Simulation summary

formula & symmetry & system & theory & remark & work function [eV] & expt. \\
\hline
ordered Zr$_{0.75}$Hf$_{0.25}$Se$_2$ & - & chlorine substituting for selenium (site 2 of 6) in a sheet, 1 out of 24 & DFT (r2SCAN) & doubtful & 4.94 & - \\
monoclinic ordered HfSe$_{1.5}$Te$_{0.5}$ & Cm, No. 8 & atomically thin sheet, thickness of 2 layers & PBE+D3(BJ) & doubtful & 4.92 & - \\
WMoGe2Si2 & C2/m & (110) surface, 6.1 Å film & DFT (PBE) & - & 4.86 & - \\
tetragonal Hf-Ru-Ni compound Hf$_2$RuNi & P4/mmm, No. 123 & (110) surface plane, 4.5 Å thin film & WC & - & 3.58 & - \\
hexagonal ZrSe$_2$ (zirconium selenide) & P6$_3$/mmc, No. 194 & atomically thin sheet, thickness of 5 layers & DFT (LDA) & - & 6.00 & ZrSe2 (P-3m1): work function 5.22 eV (single crystal, (001) face, photoemission) \\
GaAl2 & - & (001) film, about 9 Å thick ({111} on the underlying cubic axes) & DFT (PBE) & - & 3.97 & - \\
AsPTe$_3$ & - & neutral tellurium-site vacancy (next to 3 P) in a sheet, 30-atom supercell & revPBE+D3(BJ) & doubtful: the k-mesh, or the interpolation on it, may be too coarse & 3.84 & - \\
BN & - & (110) thin film, approximately 9 Å thick, with Ga on the outermost B sites & DFT (LDA) & - & 3.40 & - \\